When SnC [Imm2] is calculated with HSE03, the volume is 16.2 Å^3/atom. We ran HSE06 on MgGaAlSe3Te [P1] and found that its volume is 27.4 Å^3/atom. Experiment gives SnSe2 (P-3m1) a volume of 25.73 Å³/atom (diffraction). We ran PBEsol on SnSe2 [Fdd2] and found that its volume is 30.3 Å^3/atom. When CsBH4 [F-43m] is calculated with HSE06, the volume is 16.8 Å^3/atom. When Si3Se4 [Pbam] is calculated with PBEsol (remark: doubtful: it relaxed to a cell whose proportions differ from the given one's by over 8%), the volume is 20.5 Å^3/atom. When ordered InP0.25As0.75 [C2/m] is calculated with PBEsol, the volume is 22.0 Å^3/atom. We ran r²SCAN on Zn5Cd2BeS8 [R3m] and found that its volume is 20.3 Å^3/atom. We ran r²SCAN+rVV10 on Ru2O2IBr3 [P1] and found that its volume is 21.5 Å^3/atom. When NiIrMo2 [P4/mmm] is calculated with r²SCAN, the volume is 13.9 Å^3/atom. We ran PET-OMat-S (machine-learned potential) on ZnZr2ScN [P4/mmm] and found that its volume is 17.4 Å^3/atom. When Pb2Ti3ZrO4 [Amm2] is calculated with HSE06, the volume is 15.9 Å^3/atom. We ran r²SCAN+D3(BJ)-ATM on InBi2SbSe6 [Pm] and found that its volume is 29.0 Å^3/atom. When TeAsBr [P3m1] is calculated with BEEF-vdW, the volume is 31.7 Å^3/atom. When Cu2LuYTe4 [P2/m] is calculated with optPBE-vdW, the volume is 28.4 Å^3/atom. As measured, unstrained W (Pm-3n) has a volume of 16.42 Å³/atom (diffraction). We ran r²SCAN+SOC on wolfram [Pm-3n] (+0.5% axial strain in the [110] direction) and found that its volume is 16.2 Å^3/atom. We ran PBEsol on SnGaAu2Sr [Imm2] and found that its volume is 22.5 Å^3/atom. When MnTiSb [P4/nmm] is calculated with LDA, the volume is 16.3 Å^3/atom. When ScHgRbF6 [P312] is calculated with r²SCAN, the volume is 19.2 Å^3/atom. We ran HISS on Zn2Zr3Y2 [R3m] and found that its volume is 23.1 Å^3/atom. We ran r²SCAN+rVV10 on PdCo2FeN [P4/mmm] and found that its volume is 10.9 Å^3/atom. We ran PBEsol on InAlSb2 [R3m] (+0.8% uniaxial strain along [11-20]) and found that its volume is 31.9 Å^3/atom. When La2MgBaO5 [Immm] is calculated with r²SCAN+D3(BJ)-ATM, the volume is 15.4 Å^3/atom. When Co2ZrSi2 [Fmmm] is calculated with r²SCAN, the volume is 13.3 Å^3/atom. We ran LDA on Ca3Sn2PbTe6 [C2/m] and found that its volume is 30.8 Å^3/atom.